Calculated properties

| Formula | Symmetry | Case | Functional | Remark | Result | experimental value |
|---|---|---|---|---|---|---|
| CaNiAu₂ | No. 63 | - | DFT (r2SCAN) | - | density ρ 11.06 g/cc; E_compound − E_competing phases 132 meV atom⁻¹; cohesive energy of the solid 3.84 eV per atom; D(E_F) 0.50 per eV per atom | - |
| Ba₂CuScO₄ | No. 123 | - | DFT (r2SCAN) | without LO-TO splitting | highest Γ-point phonon frequency 683 cm-1 | - |
| double perovskite Ca₂ScSbO₆ | - | - | hybrid DFT (HSE06) | - | theoretical minimum direct energy gap 5.98 eV | - |
| NaCuTe | No. 129 | - | DD-r2SCANH with spin-orbit coupling | - | theoretical band-gap energy 1.87 eV | - |
| monoclinic Ga₂S₃ | - | - | hybrid DFT (HSE06) | - | theoretical minimum direct energy gap 2.98 eV | band gap 2.8 eV |
| NbZnB₄ | No. 71 | - | DFT (r2SCAN) | - | cell volume per atom 9.2 Å3/atom | - |
| Ba₃N₄ | No. 5 | - | r2SCAN+rVV10 | - | density ρ 4.51 g/cc; cohesive energy of the solid 4.36 eV per atom; D(E_F) 0.60 per eV per atom | - |
| LiGaTiO₄ | No. 91 | - | DFT (r2SCAN) | - | formation energy from the elements -2.70 eV per atom | - |
| Th₂COCl₂ | No. 115 | temperature: 300 | DFT (PBEsol) | - | κ_L in the highest-conductivity direction (BTE, PBEsol, 300 K) 5.62 W/(m·K); PBEsol lattice thermal conductivity along the least conductive direction at 300 K 1.51 W/(m·K); κ_L,max/κ_L,min (PBEsol, 300 K) 3.7; average lattice thermal conductivity of the isotopically pure crystal at 300 K (BTE, PBEsol) 4.28 W/(m·K); PBEsol-BTE average phonon linewidth normalized by frequency at 300 K 2.4 %; PBEsol BTE phonon MFP at 50% thermal conductivity accumulation at 300 K 12.5 nm | - |
| Hg₅Sn₂F₁₂ | No. 2 | - | r2SCAN+rVV10 | - | formation energy from the elements -2.04 eV per atom | - |
| Au₃TaTe₄ | No. 215 | temperature: 300, bands: hse06, carriers: electrons, doping: 19 | phonons at Γ and the response to a field (r2SCAN) | - | static permittivity entered in the AMSET transport calculation 10.2; effective polar phonon energy 9 meV | - |
| AcOCl | No. 129 | - | r2SCAN+rVV10 | - | lowest optical phonon frequency 97 cm-1; maximum zone-center phonon frequency with LO-TO splitting 518 cm-1; total bandwidth of hyperbolic dispersion 294 cm-1; lowest polar transverse optical phonon frequency ω_TO 118 cm-1 | - |
| Nd2CBr2 | P-3m1 | - | r2SCAN+rVV10 | 4f moments left out | magnetic moment 0.00 Bohr magnetons per atom | - |
| Tl₄Sn₂SiO₃(PO₄)₂ | No. 4 | - | r2SCAN+rVV10 | - | cell volume per atom 17.8 Å3/atom | - |
| InZrTaN₄ | No. 46 | - | DFT (r2SCAN) | - | magnetic moment 0.00 Bohr magnetons per atom | - |
| Zn(ClO₄)₂ | No. 14 | - | r2SCAN, of the electrons alone, at long wavelengths | - | birefringence 0.024; RI 1.598 | - |
| IrSI | No. 216 | - | r2SCAN, of the electrons alone | - | RI 2.902; birefringence 0.000 | - |
| pyroxene CaZnGe₂O₆ | - | - | DFT (r2SCAN) | - | ion-clamped dielectric constant (r²SCAN) 3.48 | - |
| tetragonal LiYO₂ | - | - | DFT (r2SCAN) | - | formation energy from the elements -3.14 eV per atom | - |
| lorenzenite (Na₂Ti₂Si₂O₉) | - | - | hybrid DFT (HSE06) | - | cell volume per atom 11.0 Å3/atom | volume 11.04 Å³/atom (diffraction) |
| TlYGe₂O₇ | No. 5 | - | hybrid DFT (HSE06) | - | theoretical band-gap energy 3.65 eV | - |
| LuAlB₂O₆ | No. 15 | temperature: 300, grain: 20 | DFT (r2SCAN) | - | r2SCAN-BTE phonon thermal conductivity at 300 K, maximised over all directions 12.16 W/(m·K); κ_L (avg., isotopically pure, 300 K, r2SCAN-BTE) 11.24 W/(m·K); 4ph scattering rate Γ_4ph normalised by the total rate for heat-carrying modes at 300 K (BTE with r2SCAN force constants) 3 %; phonon MFP at 50% of cumulative κ_L at 300 K from the Boltzmann transport equation with r2SCAN 63.8 nm | - |
| LiMgInSn | No. 99 | - | phonons alone in r2SCAN, at 300 K | - | r2SCAN electron mean free path at 300 K 13.2 nm | - |
| MoP₂ | No. 36 | - | r2SCAN+rVV10 | - | highest plasma frequency ω_p in any direction 2.38 eV; plasma frequency ratio (largest/intermediate) 1.2 | - |